Computed values

DFT (PBEsol) predicts that cubic YSc3Ni4Bi4 [P-43m] has a calculated density of 8.900 g cm⁻³, an average nearest-neighbor distance of 2.681 Å, a length of lattice vector a of 6.228 Å, a mean separation ⟨d⟩ between yttrium and its 4 closest neighbors of 2.744 Å and a mean separation ⟨d⟩ between scandium and its 4 closest neighbors of 2.681 Å.

DFT (PBEsol) predicts that tetragonal ScPbS2 [P4/mmm] has a calculated density of 6.072 g cm⁻³, an average nearest-neighbor distance of 2.784 Å, a mean separation ⟨d⟩ between scandium and its 6 closest neighbors of 2.786 Å and a mean separation ⟨d⟩ between lead and its 6 closest neighbors of 2.786 Å.

DFT (PBEsol) predicts that B4 MgO has a calculated density of 2.829 g cm⁻³, an average nearest-neighbor distance of 1.974 Å and a mean separation ⟨d⟩ between magnesium and its 4 closest neighbors of 1.979 Å. Experiment gives MgO (Fm-3m) a density of 3.58 g/cm³ (Irtran 5).

DFT (PBEsol) predicts that trigonal RhAgCu2 [P3m1] has a calculated density of 10.49 g cm⁻³, an average nearest-neighbor distance of 2.566 Å, a length of lattice vector a of 2.668 Å, a length of lattice vector c of 8.677 Å and a mean distance d_avg of the 12 nearest atoms from the Rh site of 2.694 Å.

r2SCAN meta-GGA gives cubic NaPF6 [Fm-3m] (+1.5% biaxial strain parallel to (001)) a calculated density of 2.366 g cm⁻³, an average nearest-neighbor distance of 1.694 Å, a minimum first-shell coordination distance d_min of F of 1.616 Å and a maximum first-shell bond length around fluorine of 1.618 Å. Experimentally, unstrained NaPF6 (Fm-3m) has a density of 2.369 g/cm³ (298 K).

DFT (PBEsol) predicts that hexagonal Zr3MoN4 [P-6m2] has a calculated density of 7.869 g cm⁻³, an average nearest-neighbor distance of 2.217 Å, a length of lattice vector a of 3.078 Å, a length of lattice vector c of 10.95 Å and a mean distance d_avg of the 6 nearest atoms from the Zr site of 2.265 Å.

DFT (PBEsol) gives rhombohedral RbScS2 [R-3m] a calculated density of 3.430 g cm⁻³, an average nearest-neighbor distance of 2.756 Å, a length of lattice vector a of 3.810 Å, a length of lattice vector c of 22.48 Å and a mean distance d_avg of the 6 nearest atoms from the Sc site of 2.599 Å. As measured, it has a = 3.83 Å (single crystal, single-crystal X-ray diffraction).

DFT (PBEsol) predicts that trigonal HfO2 [P3_221] (remark: doubtful) has a calculated density of 4.802 g cm⁻³ and a length of lattice vector c of 6.722 Å. In experiments on HfO2 (phase not stated), the density is 10.108 g/cm³ (X-ray diffraction).

DFT (PBEsol) gives cubic Al3BN4 [P-43m] a calculated density of 3.322 g cm⁻³, an average nearest-neighbor distance of 1.735 Å, a length of lattice vector a of 4.196 Å, a mean separation ⟨d⟩ between boron and its 4 closest neighbors of 1.649 Å and a mean separation ⟨d⟩ between aluminum and its 4 closest neighbors of 1.879 Å.

DFT (PBEsol) gives cubic BaLi3 [Fm-3m] a calculated density of 2.005 g cm⁻³, an average nearest-neighbor distance of 3.491 Å, a length of lattice vector a of 8.061 Å, a mean separation ⟨d⟩ between barium and its 8 closest neighbors of 3.491 Å and a mean separation ⟨d⟩ between lithium and its 8 closest neighbors of 3.491 Å.

r2SCAN meta-GGA predicts that cubic KTaO3 (-1.5% uniaxial strain parallel to [001]) has a calculated density of 7.049 g cm⁻³, an average nearest-neighbor distance of 2.150 Å, a minimum first-shell coordination distance d_min of O of 1.968 Å, a maximum first-shell bond length around oxygen of 2.003 Å and an average transverse strain of 0.237 %. In the lab, unstrained KTaO3 (cubic perovskite, Pm-3m) shows a density of 7.012 g/cm³.

DFT (PBEsol) gives rock-salt HfC [Fm-3m] a calculated density of 12.96 g cm⁻³, an average nearest-neighbor distance of 2.303 Å, a length of lattice vector a of 4.605 Å and a mean distance d_avg of the 6 nearest atoms from the Hf site of 2.303 Å. When it is measured, the density is 12.3 g/cm³ (rocksalt, 298 K) and a = 4.64 Å.

DFT (PBEsol) gives chalcopyrite GaAlN2 a calculated density of 4.744 g cm⁻³, an average nearest-neighbor distance of 1.906 Å, a length of lattice vector a of 4.434 Å, a length of lattice vector c of 8.883 Å and a mean distance d_avg of the 4 nearest atoms from the N site of 1.921 Å.

DFT (PBEsol) predicts that hexagonal RhTe [P6_3/mmc] has a calculated density of 9.828 g cm⁻³, an average nearest-neighbor distance of 2.704 Å, a length of lattice vector a of 4.006 Å, a length of lattice vector c of 5.606 Å and a mean distance d_avg of the 8 nearest atoms from the Rh site of 2.729 Å. When RhTe (P63/mmc) is measured, a = 3.99, c = 5.66 Å (diffraction).

DFT (PBEsol) predicts that hexagonal MoRh3 [P-6m2] has a calculated density of 12.06 g cm⁻³, an average nearest-neighbor distance of 2.669 Å, a length of lattice vector a of 2.719 Å, a length of lattice vector c of 8.704 Å and a mean distance d_avg of the 12 nearest atoms from the Rh site of 2.706 Å.

DFT (PBEsol) gives vacancy-ordered double perovskite Rb2PdBr6 a calculated density of 4.577 g cm⁻³, an average nearest-neighbor distance of 2.732 Å, a length of lattice vector a of 10.32 Å and a mean distance d_avg of the 6 nearest atoms from the Pd site of 2.470 Å. Measurements on it find a = 10.38 Å.

DFT (PBEsol) predicts that Rb4I3Br [Pm-3m] has a calculated density of 3.575 g cm⁻³, an average nearest-neighbor distance of 3.599 Å, a length of lattice vector a of 7.197 Å, a mean separation ⟨d⟩ between iodine and its 6 closest neighbors of 3.599 Å and a mean separation ⟨d⟩ between bromine and its 6 closest neighbors of 3.599 Å.

DFT (PBEsol) predicts that tetragonal HfSiTe [P4/nmm] has a calculated density of 8.793 g cm⁻³, an average nearest-neighbor distance of 2.743 Å, a length of lattice vector a of 3.638 Å, a length of lattice vector c of 9.538 Å and a mean distance d_avg of the 5 nearest atoms from the Te site of 3.040 Å. In the lab, it shows a density of 8.47 g/cm³ (calculated from lattice parameters) and a = 3.67, c = 9.73 Å (diffraction).

DFT (PBEsol) predicts that orthorhombic CaGe [Cmcm] has a calculated density of 3.894 g cm⁻³, an average nearest-neighbor distance of 2.823 Å, a length of lattice vector a of 4.496 Å, a lattice parameter b of 10.75 Å, a length of lattice vector c of 3.978 Å and a mean distance d_avg of the 2 nearest atoms from the Ge site of 2.573 Å. In the lab, it shows a = 4.57, b = 10.832, c = 3.998 Å (single crystal, 200 K, single-crystal X-ray diffraction, on the paper's own axes).

DFT (PBEsol) gives AlB2-type TiB2 [P6/mmm] a calculated density of 4.592 g cm⁻³, an average nearest-neighbor distance of 1.949 Å, a length of lattice vector a of 3.018 Å, a length of lattice vector c of 3.185 Å and a mean distance d_avg of the 12 nearest atoms from the Ti site of 2.361 Å. Measurements on TiB2 (P6/mmm) find a density of 4.52 g/cm³ (hexagonal, theoretical density) and a = 3.028 Å (hexagonal).

DFT (PBEsol) gives cuprite Cu2O (+1.5% biaxial strain parallel to (001)) a calculated density of 6.252 g cm⁻³, an average nearest-neighbor distance of 1.835 Å, a minimum first-shell coordination distance d_min of O of 1.835 Å, a maximum first-shell bond length around oxygen of 1.835 Å and a strain component in the direction normal to (001) of -2.673 %. In experiments on unstrained Cu2O (cubic, Pn-3m), the density is 6 g/cm³.

DFT (PBEsol) predicts that B2 RuSi (-1.5% uniaxial strain parallel to [110]) has a calculated density of 8.740 g cm⁻³, an average nearest-neighbor distance of 2.496 Å, a minimum first-shell coordination distance d_min of Si of 2.496 Å, a maximum first-shell bond length around silicon of 2.537 Å and an average transverse strain of 0.568 %. In experiments on unstrained RuSi (β, B2, Pm-3m), the density is 8.5 g/cm³.

DFT (PBEsol) gives dolomite-type SrB2SnO6 a calculated density of 4.512 g cm⁻³, an average nearest-neighbor distance of 1.565 Å, a length of lattice vector a of 4.957 Å, a length of lattice vector c of 16.81 Å and a mean distance d_avg of the 6 nearest atoms from the Sr site of 2.521 Å. Experiment gives SrB2SnO6 (R-3) a = 4.941, c = 16.768 Å (diffraction).

DFT (PBEsol) gives rhombohedral RbLaSe2 [R-3m] a calculated density of 4.809 g cm⁻³, an average nearest-neighbor distance of 3.115 Å, a length of lattice vector a of 4.410 Å, a length of lattice vector c of 23.51 Å and a mean distance d_avg of the 3 nearest atoms from the Se site of 3.003 Å. As measured, RbLaSe2 (R-3m) has a = 4.431, c = 23.71 Å (153 K, X-ray diffraction).

DFT (PBEsol) predicts that B2 IrAl [Pm-3m] (-1% biaxial strain parallel to (001)) has a calculated density of 13.70 g cm⁻³, an average nearest-neighbor distance of 2.584 Å, a minimum first-shell coordination distance d_min of Ir of 2.584 Å, a maximum first-shell bond length around iridium of 2.584 Å and a strain component in the direction normal to (001) of 1.447 %. Experimentally, unstrained IrAl (Pm-3m) has a density of 13.709 g/cm³ (X-ray).

r2SCAN meta-GGA predicts that trigonal Ti2AgAl [P3m1] has a calculated density of 5.702 g cm⁻³, an average nearest-neighbor distance of 2.776 Å, a length of lattice vector a of 2.918 Å, a length of lattice vector c of 9.109 Å and a mean distance d_avg of the 12 nearest atoms from the Ag site of 2.888 Å.

DFT (PBEsol) gives tetragonal B2AsN [P-4m2] a calculated density of 4.863 g cm⁻³, an average nearest-neighbor distance of 1.772 Å, a length of lattice vector a of 2.972 Å, a length of lattice vector c of 4.275 Å and a mean distance d_avg of the 4 nearest atoms from the N site of 1.703 Å.

DFT (PBEsol) predicts that body-centered cubic Ta (-1% biaxial strain parallel to (001)) has a calculated density of 17.14 g cm⁻³, an average nearest-neighbor distance of 2.835 Å, a minimum first-shell coordination distance d_min of Ta of 2.835 Å, a maximum first-shell bond length around tantalum of 2.835 Å and a strain component in the direction normal to (001) of 1.252 %. As measured, unstrained Ta (cubic, Im-3m) has a density of 16.6 g/cm³.

DFT (PBEsol) predicts that cubic W7Nb [Pm-3] has a calculated density of 17.71 g cm⁻³, an average nearest-neighbor distance of 2.597 Å, a length of lattice vector a of 5.058 Å and a mean distance d_avg of the 12 nearest atoms from the Nb site of 2.829 Å.

DFT (PBEsol) predicts that wurtzite BeO [P63mc] has a calculated density of 3.014 g cm⁻³, an average nearest-neighbor distance of 1.646 Å, a length of lattice vector a of 2.696 Å, a length of lattice vector c of 4.378 Å and a mean distance d_avg of the 4 nearest atoms from the Be site of 1.648 Å. Experimentally, it has a density of 3.01 g/cm³ (α) and a = 2.698 Å.

DFT (PBEsol) gives orthorhombic AlCu3 [Pmmm] a calculated density of 7.500 g cm⁻³, an average nearest-neighbor distance of 2.531 Å, a length of lattice vector a of 2.709 Å, a lattice parameter b of 3.406 Å, a length of lattice vector c of 5.222 Å and a mean distance d_avg of the 12 nearest atoms from the Al site of 2.588 Å.

DFT (PBEsol) predicts that tetragonal Al4As3Sb [I-42m] has a calculated density of 3.865 g cm⁻³, an average nearest-neighbor distance of 2.487 Å, a length of lattice vector a of 5.805 Å, a length of lattice vector c of 11.59 Å and a mean distance d_avg of the 4 nearest atoms from the Al site of 2.514 Å.